Within r2SCAN, BaZrO₃ (#148) (remark: without LO-TO splitting) is found to have a highest Γ-point phonon frequency of 649 cm⁻¹. In the lab, BaZrO3 (cubic perovskite, Pm-3m) shows a highest zone-centre phonon of 520 cm⁻¹ (ceramic, IR spectroscopy).
Within PET-MAD-S 1.6 (machine-learned potential), RbCs₂As (#225) is found to have a stiffness matrix element C11 of 10.33 GPa, a stiffness matrix element C12 of 14.86 GPa and a stiffness matrix element C44 of 11.92 GPa.
Within MACE-MPA-0 (machine-learned potential), SrCd₂O₃ (#164) is found to have an enthalpy of formation of -1.71 eV atom⁻¹.
Au₂Al₂SeS₃ (#1) was studied in r2SCAN, where its average electron effective mass equals 0.29 m0.
Within PET-OMat-S+D3(BJ) (machine-learned potential), Cs2Li4Br5Cl (I-42m) (at 1.5 GPa) is found to have a mean atomic volume of 26.4 Å³ per atom.
TiMo₃S₅Te₃ (#156) was studied in HSE06+D3(BJ), where its lowest Γ-point phonon frequency excluding acoustic modes (imaginary reported as negative) equals 23.41 cm⁻¹.
Within PBEsol, MgZn3S3Se (Amm2) (-3% biaxial strain in the (001) plane) (remark: without LO-TO splitting) is found to have a highest Γ-point phonon frequency of 369 cm⁻¹.
LiTiTe₂ (#164) was studied in r2SCAN+SOC, where its net spin moment equals 0.25 μ_B/atom.
ScPdAgZn (#216) was studied in HSE06, where its K_0 equals 106 GPa.
fluorite-type SrCl₂ (#225) was studied in HSE06+D3, where its calculated electronic band gap equals 6.64 eV. Measurements on it find a band gap of 7.5 eV (Cl K and L2).
In6PSb2As3 (C2) was studied in PBEsol, where its mean atomic volume equals 29.7 Å³ per atom.
NbMoN (#129) (under biaxial strain of +1% in the (001) plane) was studied in MACE-MPA-0 (machine-learned potential), where its strain energy equals 3.630 meV atom⁻¹ and its mean in-plane stress (negative in compression) equals 4.533 GPa.
Within PET-OMAD-S (machine-learned potential), In₄Al₃N₆As (#160) is found to have a stiffness matrix element C44 of 40.62 GPa, a polycrystalline Poisson's ratio ν (Hill average) of 0.338, a theoretical Vickers hardness (H_v, empirical model) of 7.039 GPa, a polycrystalline longitudinal elastic wave velocity v_l of 5.834 km/s, an aggregate shear-wave velocity V_S of 2.888 km/s and a Debye characteristic temperature from elastic data of 392.7 K.
Y₃GaO (#221) was studied in HISS, where its lowest Γ-point phonon frequency excluding acoustic modes (imaginary reported as negative) equals 106.6 cm⁻¹.
Zr₅Co (#123) (sheared by +3% between the [100] and [001] axes) was studied in HSE06, where its calculated electronic band gap equals 0.00 eV.
RbLiHgF₆ (#149) was studied in PBEsol, where its mean atomic volume equals 17.3 Å³ per atom.
Within r2SCAN, Ba₂Ag₂SO₃ (#69) is found to have a mean bond length at the S site for 2-fold coordination of 2.352 Å.
Y₃Ga₅O₄ (#5) was studied in PBEsol, where its electronic density of states near the Fermi level (within about 0.4 eV) equals 0.294 states/eV per atom.
Ga₂Se₂Te (#160) was studied in optB88-vdW, where its lowest Γ-point phonon frequency excluding acoustic modes (imaginary reported as negative) equals -70.76 cm⁻¹.
Within HSE06, K₂NaAsBr₂Cl₄ (#139) is found to have a calculated electronic band gap of 3.65 eV.
CdRuPdIn (#216) was studied in PET-OMat-S (machine-learned potential), where its mean atomic volume equals 17.2 Å³ per atom.
Within rVV10, ZrSn₂Se₄Te₂ (#156) (under biaxial strain of -0.75% in the (0001) plane) is found to have an electronic density of states near the Fermi level (within about 0.2 eV) of 0.245 states/eV per atom, a strain energy of 0.888 meV atom⁻¹ and a mean in-plane stress (negative in compression) of -0.661 GPa.
SrMgAg₂In₂ (#164) was studied in SG4, where its mean atomic volume equals 24.1 Å³ per atom.
Within PBEsol, Rb₂TeO₄ (#121) is found to have a K_0 of 16 GPa.
Within vdW-DF2, TaNb₂Mo₃ (#123) is found to have a calculated electronic band gap of 0.00 eV.
Within HSE06+BSE, BaAs₂B₂O₇ (#155) is found to have an E_b (lowest direct exciton) of 0.950 eV, an energy of the first bright exciton of 4.453 eV and a RI at 589 nm (incl. excitons) of 1.954.
V₃Ag₄ (#191) (in the unit cell of V₃Pd₄) was studied in r2SCAN, where its calculated electronic band gap equals 0.00 eV.
Ti₂CO (#160) was studied in MACE-MPA-0 (machine-learned potential), where its lowest Γ-point phonon frequency excluding acoustic modes (imaginary reported as negative) equals 195.4 cm⁻¹.
Within r2SCAN, Fr₂NbOF₅ (#107) ([100] axis strained uniaxially by -1.5%) is found to have a lattice constant c of 9.959 Å, a D_calc of 5.234 g/cc, a mean nearest-neighbor separation of 2.212 Å, a shortest F nearest-neighbour distance of 1.955 Å, a longest F–X distance (X = first-shell neighbor) of 2.089 Å and an average lateral strain of 0.576 %.
Within r2SCAN, monoclinic AlNbO4 (C2/m) is found to have a lowest Γ-point phonon frequency excluding acoustic modes (imaginary reported as negative) of 124.9 cm⁻¹, an isotropic average of the lattice thermal conductivity tensor at 300 K of 16.64 W/m·K and a direction-averaged lattice contribution to the thermal conductivity at 300 K with every element isotopically pure of 16.65 W/m·K. Measurements on it find a thermal conductivity of 2 W/(m K) (polycrystal, 90.6% dense, 298 K, laser flash with DSC heat capacity).
Ti₂S (#194) (in the unit cell of Hf₂S) was studied in r2SCAN, where its mean nearest-neighbor separation equals 2.615 Å and its Ti-site bond length averaged over the 3 nearest neighbours equals 2.615 Å.
Sc₃VO₄Br₄ (#42) (under 3 GPa pressure) was studied in HSE06+D3(BJ), where its calculated electronic band gap equals 3.07 eV.